Computed values

1. PdCo2HfSi4 [No. 6], (010) in-plane biaxial strain of -0.75%: SevenNet-0 (machine-learned potential) volume per atom 13.8 Å^3/atom
2. Si4Ge3Sn [No. 156]: BLYP volume per atom 24.7 Å^3/atom
3. GeSi3 [No. 160]: Tersoff (force field) volume per atom 20.6 Å^3/atom
4. Ta3MnLi2O8 [No. 160], ε_[0001] = +3%, uniaxial: DFT (PBE) volume per atom 11.9 Å^3/atom
5. rutile-type ZrO2, (001) in-plane biaxial strain of +3.6%: DFT (PBEsol) volume per atom 13.4 Å^3/atom; vs lab value: unstrained ZrO2 (P21/c): volume 11.72 Å³/atom (diffraction)
6. ScBiSTe2 [No. 160]: r2SCAN+D3(BJ) volume per atom 29.1 Å^3/atom
7. CuCo [No. 12]: EAM (force field) volume per atom 11.5 Å^3/atom
8. In4S3Te3 [No. 12]: rVV10 volume per atom 28.7 Å^3/atom
9. AlB7Sb8 [No. 187]: PBE+D3(BJ) volume per atom 20.3 Å^3/atom
10. Cu3Au-type PbPt3: DFT (PBE) volume per atom 17.6 Å^3/atom; vs lab value: volume 16.71 Å³/atom (diffraction)
11. Cd3Na2Te4 [No. 215], under 1 GPa pressure: rSCAN volume per atom 33.5 Å^3/atom
12. γ-ZnCl2: PBE+D3(BJ) volume per atom 24.1 Å^3/atom; vs lab value: ZnCl2 (P21/c): volume 25.33 Å³/atom (diffraction)
13. ScAuCl4 [No. 12], under 6 GPa pressure: PET-MAD-S 1.6+D3(BJ) (machine-learned potential) volume per atom 20.7 Å^3/atom
14. Ba2MnCdO4 [P4/mmm]: MACE-MPA-0 (machine-learned potential) volume per atom 18.8 Å^3/atom
15. NaNbO3 [R3m], +1.5% biaxial strain in the (0001) plane: r2SCAN meta-GGA volume per atom 12.7 Å^3/atom; vs lab value: unstrained NaNbO3 (Pbcm): volume 11.88 Å³/atom (diffraction)
16. cubic SnSrO3: DFT (PBEsol) volume per atom 13.3 Å^3/atom; vs lab value: SnSrO3 (Pnma): volume 13.13 Å³/atom (diffraction)
17. RuSi2 [No. 225]: DFT (PBE) volume per atom 15.4 Å^3/atom
18. Cu: DFT-LDA volume per atom 10.9 Å^3/atom; vs lab value: volume 11.81 Å³/atom (diffraction)
19. TiHfMgO5 [No. 38], ε_[001] = -2.4%, uniaxial: DFT (PBEsol) volume per atom 12.1 Å^3/atom
20. ZnMnOS [No. 156], ε_[0001] = -0.75%, uniaxial: DFT (PBE) volume per atom 16.7 Å^3/atom
21. CoBN2 [No. 187]: rev-vdW-DF2 volume per atom 10.8 Å^3/atom
22. delafossite CoPtO2, under 3 GPa pressure: DFT (PBEsol) volume per atom 10.0 Å^3/atom
23. Sb2Se2Te [R3m]: PBE+D3(BJ) volume per atom 27.9 Å^3/atom; vs lab value: volume 28.79 Å³/atom (diffraction)
24. GaInO3 [No. 155]: DFT (PBEsol) volume per atom 11.1 Å^3/atom; vs lab value: GaInO3 (P63/mmc): volume 11.42 Å³/atom (diffraction)